{"formula": "Ge7As5", "sg": "Pbam", "xc": "HSE06", "computed band gap [eV]": 1.77}
{"formula": "SrLaAsTe", "sg": "R3m", "xc": "HSE06", "computed band gap [eV]": 1.32}
{"formula": "Bi6CdO4(PO4)4", "sg": "P-1", "xc": "r2SCAN", "computed band gap [eV]": 4.09}
{"formula": "Ba₅Sn₂O₉", "sg": "C2/m", "xc": "HSE06", "computed band gap [eV]": 3.68}
{"formula": "GeSi", "sg": "R-3m", "xc": "HSE06", "computed band gap [eV]": 0.84, "measured": "Si0.5Ge0.5 (alloy, amorphous): optical gap = 1.43 eV (film, hydrogenated a-Si,Ge:H, about 50 at.% Ge, magnetron sputtered, Tauc plot)"}
{"formula": "RhPt₂Hg₂Ga₂", "sg": "I4/mmm", "xc": "PBEsol", "computed band gap [eV]": 0.00}
{"formula": "Ti₅Fe₂Ru₈Sn₂Si₃", "sg": "I4/mmm", "xc": "HSE06", "computed band gap [eV]": 0.00}
{"formula": "MgIn2Se2S2", "sg": "Imma", "xc": "HSE06", "computed band gap [eV]": 1.14}
{"formula": "Pb₂O₃", "sg": "P-31m", "xc": "HSE06 with spin-orbit coupling", "computed band gap [eV]": 2.70}
{"formula": "Ti₄MoN₄", "sg": "I4/m", "xc": "HSE06", "computed band gap [eV]": 0.00}
{"formula": "LaCu₁₅Zn₈BeGe₇S₃₂", "sg": "P1", "xc": "B3LYP", "computed band gap [eV]": 1.68}
{"formula": "AgHg2GaS4", "sg": "I-42m", "xc": "r2SCAN", "computed band gap [eV]": 0.52}
{"formula": "Sc₆Os₆Ga₁₇", "sg": "Fm-3m", "xc": "r2SCAN", "computed band gap [eV]": 0.00}
{"formula": "ScNb3C4", "sg": "Cmmm", "xc": "r2SCAN", "computed band gap [eV]": 0.00}
{"formula": "Rb₈Hg₄InVSi₂Te₁₆", "sg": "P-42m", "xc": "HSE06", "computed band gap [eV]": 1.25}
{"formula": "Cs₂MgGeS₄", "sg": "P4₂/nnm", "xc": "HSE06+D3", "computed band gap [eV]": 2.60}
{"formula": "B₂₅C₆N₂₅", "sg": "Cm", "case": "start: r²SCAN", "xc": "GW (G0W0 from r2SCAN)", "computed band gap [eV]": 3.41}
{"formula": "Ta₃VSb₁₂O₃₂", "sg": "P1", "xc": "HSE06", "computed band gap [eV]": 2.93}
{"formula": "Y₇Cr₈O₂₄", "sg": "Cm", "xc": "HSE06", "computed band gap [eV]": 1.05}
{"formula": "Na₆O(SO₄)₂", "sg": "Fm-3m", "xc": "HSE06", "computed band gap [eV]": 4.70}
{"formula": "NpB₆O₁₂", "sg": "R-3", "xc": "r2SCAN", "computed band gap [eV]": 2.14}
{"formula": "Ac₂S₃", "sg": "Pnma", "xc": "HSE06", "computed band gap [eV]": 2.14}
{"formula": "Mg₉Zn₂O₁₀(OH)F", "sg": "P2₁/m", "xc": "r2SCAN+rVV10", "computed band gap [eV]": 4.06}
{"formula": "TlInS₂", "sg": "I-42d", "xc": "evGW0", "computed band gap [eV]": 3.29, "measured": "TlInS2 (layered, C2/c): band gap = 2.28 eV (fundamental absorption edge)"}
{"formula": "half-Heusler TaIrSn", "xc": "r2SCAN", "computed band gap [eV]": 1.17, "measured": "optical gap = 2.4 eV (diffuse reflectance)"}
{"formula": "Ca2TeSe", "sg": "P63/mmc", "xc": "r2SCAN+rVV10", "computed band gap [eV]": 2.09}
{"formula": "NaAgAl₂(CO₃)₂(OH)₄", "sg": "C2/m", "xc": "DD-r2SCANH with spin-orbit coupling", "computed band gap [eV]": 7.44}
{"formula": "Zn16Al15Si2As15S16", "sg": "R3m", "xc": "r2SCANh", "computed band gap [eV]": 2.07}
{"formula": "MgAl26As26Te", "sg": "F-43m", "xc": "r2SCANh", "computed band gap [eV]": 2.16}
{"formula": "AgAuSc₂O₄", "sg": "P-6m2", "xc": "HSE06", "computed band gap [eV]": 2.61}
{"formula": "NaSr2CoN3", "sg": "P21/m", "xc": "HSE06", "computed band gap [eV]": 1.09}
{"formula": "Cd(SH)Cl", "sg": "P6₃mc", "xc": "G0W0 with spin-orbit coupling", "computed band gap [eV]": 4.35}